Computed values

When KAuSe2 in P4/mbm (-2% biaxial strain in the (100) plane) is calculated with r²SCAN, the c-axis length is 3.620 angstrom, the mass per unit volume is 5.991 g/cc, the mean distance to the closest neighbouring atom is 2.718 angstrom, the minimum distance from K to its nearest neighbors is 3.425 angstrom, the longest K–X distance (X = first-shell neighbor) is 3.958 angstrom and the out-of-plane strain normal to (100) is 1.781 %. In experiments on unstrained KAuSe2 (P4/mbm), a = 7.699, c = 3.665 Å (diffraction).
When MoMnFeAl in P4mm (+3.6% biaxial strain in the (100) plane) is calculated with r²SCAN, the c-axis length is 5.985 angstrom, the mass per unit volume is 7.432 g/cc, the mean distance to the closest neighbouring atom is 2.542 angstrom, the minimum distance from Al to its nearest neighbors is 2.578 angstrom, the longest Al–X distance (X = first-shell neighbor) is 3.039 angstrom and the out-of-plane strain normal to (100) is -2.119 %.
We ran r2SCAN+D3(BJ) on Pt3SO5 in R3 (remark: doubtful) and found that its c-axis length is 13.20 angstrom.
We ran HSE on tetragonal Cd4HgSeTe4 in I-4 (-2.4% axial strain in the [110] direction) and found that its c-axis length is 6.561 angstrom, its mass per unit volume is 6.100 g/cc, its mean distance to the closest neighbouring atom is 2.750 angstrom, its minimum distance from Se to its nearest neighbors is 2.672 angstrom, its longest Se–X distance (X = first-shell neighbor) is 2.676 angstrom and its ⟨ε⊥⟩ is 0.877 %.